DFT results

Q: What does PET-OMat-S (machine-learned potential) give for Ta2AsP [Imm2] (-1% biaxial strain in the (001) plane)?
A: The atomic volume is 16.6 Å^3/atom.

Q: What does GGA-PBEsol give for La₂TiO₅ [Pnma] (+1% biaxial strain in the (001) plane)?
A: The atomic volume is 15.3 Å^3/atom.
As measured, unstrained La2TiO5 (Pnma) has a volume of 15.32 Å³/atom (diffraction).

Q: What does CHGNet 0.3.0 (machine-learned potential) give for HfZrCN [R3m] (-1.2% biaxial strain in the (10-10) plane)?
A: The atomic volume is 12.3 Å^3/atom.

Q: What does PET-OMat-S (machine-learned potential) give for NbMo₃N₄ [P-6m2] (-0.5% biaxial strain in the (0001) plane)?
A: The atomic volume is 10.2 Å^3/atom.

Q: What does EAM (force field) give for body-centered cubic Ni?
A: The atomic volume is 11.1 Å^3/atom.
In the lab, Ni (Fm-3m) shows a volume of 10.94 Å³/atom (293 K, diffraction).

Task: estimate the PBE+D3 result for PbSnP₂ [R3m].
Answer: atomic volume 31.9 Å^3/atom

Task: estimate the revPBE+D3(BJ) result for β-NaFeO2-type ZnGeN₂.
Answer: atomic volume 11.5 Å^3/atom
When it is measured, the volume is 11.40 Å³/atom (diffraction).

Task: estimate the GGA-PBE result for ordered Sc₀.₂₅Al₀.₇₅N [Pm].
Answer: atomic volume 11.6 Å^3/atom